Simulation summary

In experiments on In0.5Ga0.5N (alloy, wurtzite, P63mc), the band gap is 1.75 eV (film, 295 K, optical absorption). Calculations on InGaN2 (P3m1) (+2.4% biaxial strain in the (0001) plane) with GW (G₀W₀@PBE) yield a theoretical min. direct gap of 0.757 eV.
With r2SCAN, we obtain for In2GaAs2Sb (P-3m1) ((0001) biaxial strain, ε = -1.6%) a lowest optical-branch frequency at the BZ center (negative for an imaginary mode) of 58.70 cm⁻¹.
With rVV10, we obtain for PtOTe (P3m1) a ΔHf of -0.32 eV atom⁻¹.
Calculations on InAlSb2 (P-4m2) (-0.75% biaxial strain in the (001) plane) with GW (G₀W₀@PBE) yield a theoretical min. direct gap of 0.816 eV.
Calculations on calcite-type InBO3 with RPBE+U yield a conduction-band effective mass of 0.45 m_e.
With LDA, we obtain for Hf2CAs (R-3m) a mean density of states in a window of roughly ±0.2 eV centred on EF of 0.358 states/eV per atom and an avg. Fermi velocity vF of 6.028 10⁵ m/s.
Calculations on HfWTi2O8 (Pmmm) ((001) biaxial strain, ε = +1.6%) with PBEsol (remark: doubtful) yield a net magnetization of 0.08 Bohr magnetons per atom.
With PET-OMAD-S (machine-learned potential), we obtain for PdSe (P42/m) (+3% biaxial strain in the (001) plane, other dimensions held) a strain-induced change in total energy of 22.24 meV atom⁻¹ and an average in-plane stress (tensile positive) of 5.684 GPa.
With r2SCAN, we obtain for ScCu3Al2O6 (C2/m) a theoretical min. direct gap of 2.378 eV.
In the lab, unstrained GeO2 (P42/mnm) shows a volume of 9.26 Å³/atom (diffraction). With rigid-ion Morse (force field), we obtain for rutile GeO2 (P42/mnm) ((110) biaxial strain, ε = +2.25%) a mean atomic volume of 9.7 A^3/atom.
With GFN1-xTB (tight binding), we obtain for In2GaAl3P6 (Cm) (uniaxial strain ∥ [010]: +1%) a mean atomic volume of 23.2 A^3/atom.
Experimentally, unstrained In2O3 (R-3c) has a highest zone-centre phonon of 590.3 cm⁻¹ (powder, room-temperature Raman scattering). With PBE, we obtain for corundum-type In2O3 (R-3c) (+2.4% biaxial strain in the (0001) plane) (remark: without LO-TO splitting) a highest optical phonon frequency at Γ of 537 cm⁻¹.
Measurements on GdPt2 (Fd-3m) find a = 7.577 Å (C15 Cu2Mg type). Calculations on GdPt2 (Fd-3m) with PBEsol yield an a-axis length of 7.613 Å, a volumetric mass density of 16.48 g/cc and a nearest-neighbor distance averaged over all atoms of 2.846 Å.
Experimentally, unstrained PtSn4 (Ccce) has a volume of 23.39 Å³/atom (diffraction). Calculations on PtSn4 (Ccce) (+3% uniaxial strain along [001]) with r2SCAN yield a mean atomic volume of 24.3 A^3/atom.
Experiment gives Na2Au (I4/mcm) a volume of 25.31 Å³/atom (diffraction). Calculations on Na2Au (I4/mcm) with AM05 yield a mean atomic volume of 25.0 A^3/atom.
Calculations on a sheet of CrFeBr6 (+1.6% biaxial strain in its plane) with PBEsol (remark: not the ground state) yield an EA of 6.16 eV.